DFT results

According to HSE06, MnSc2CrO6 (P21/c) has a clamped-ion dielectric permittivity ε(∞) of 4.89, a refractive index (RI) of 2.21, a linear birefringence of 0.165, a normal-incidence reflectivity from ε<sub>∞</sub> of 0.142 and a high-frequency polarizability α<sub>∞</sub> of 13.9 Å³ per formula unit. At the r2SCAN+U level, SrV4O9 (P4/n) (at 300 K) shows a lattice thermal conductivity along the a axis of 8.9 W m⁻¹ K⁻¹, a lattice thermal conductivity along the b axis of 8.9 W m⁻¹ K⁻¹ and a phonon thermal conductivity parallel to c of 3.5 W m⁻¹ K⁻¹. At the r2SCAN+U level, orthorhombic FeLuO<sub>3</sub> shows an rms atomic displacement of lutetium per Cartesian direction at 298 K of 0.068 Å, an rms atomic displacement of iron per Cartesian direction at 298 K of 0.063 Å and an rms atomic displacement of oxygen per Cartesian direction at 298 K of 0.076 Å. According to r²SCAN, TiMnCoGe (F-43m) (at 600 K) has a size of cubic forces relative to harmonic forces in per cent for classical thermal motion of 15, a percent 4-phonon contribution to τ⁻¹ of heat-carrying phonons of 17 and a percentage of lattice thermal conductivity from wave-like tunnelling of 1. At the r²SCAN level, CdMgTeSe (Cc) shows a n for E ∥ (θ = 70° from z, φ = 180° from x) of 2.373, a refractive index n<sub>b</sub> (E ∥ b) of 2.376 and a n for E ∥ (θ = 20° from z, φ = 0° from x) of 2.382. At the r2SCAN+SOC level, LiSmCu2P2 (P-3m1) (remark: The undoped crystal's own electrons and holes change the coefficient by 10 μV/K or more up to 10²¹ per cm³ at 300 K, up to 10²¹ at 600 K and up to 10²¹ at 900 K, and the second set's often at heavier doping and lower temperature too. Those values, of which some even have their sign reversed, hang on the overlap, and on giving electrons and holes the same relaxation time. r2SCAN can close a real gap. In the DFT code and without spin-orbit coupling, HSE06 gives these bands no gap) shows a thermoelectric power of the undoped crystal at 300 K with density-of-states scattering of -6 μV K⁻¹, a thermoelectric power of the undoped crystal at 600 K with density-of-states scattering of -10 μV K⁻¹ and a thermoelectric power of the undoped crystal at 900 K with density-of-states scattering of -10 μV K⁻¹. At the r²SCAN level, fergusonite lutetium niobate (C2/c) shows a pressure derivative of the highest mode frequency of 2.7 cm-1/GPa, a mode Grüneisen parameter of the highest-frequency phonon of 0.52, a minimum mode Grüneisen parameter γ<sub>min</sub> (ω ≥ 50 cm-1) of -1.1 and a volumetric elastic modulus of 160 GPa. According to r²SCAN, Ti<sub>4</sub>CN<sub>3</sub> (Pm-3m) has a median phonon energy weighted by contribution to the resistivity at 77 K of 23 meV. According to r2SCAN+rVV10, In<sub>2</sub>GeTe<sub>4</sub> (I-42m) (remark: has imaginary modes; may be too low, without LO-TO splitting) has a maximum phonon frequency of 186 1/cm. In the lab, ZnAs2O4 (P21/c) shows a highest zone-centre phonon of 807 cm⁻¹ (monoclinic leiteite, single crystal, polarised Raman microscopy). According to r2SCAN+rVV10, ZnAs2O4 (P21/c) (remark: without LO-TO splitting) has a highest-frequency Γ mode without LO–TO splitting of 803 1/cm. At the HSE06+SOC level, YWB4 (Pbam) shows an intrinsic S at 300 K of 31 μV K⁻¹, an intrinsic S at 600 K of -22 μV K⁻¹ and an intrinsic S at 900 K of -50 μV K⁻¹. At the r2SCAN and HSE06 level, CuGa2O(SeO3)3 (Pmna) (remark: has imaginary modes) shows a total (electronic + ionic) dielectric constant of 10.3.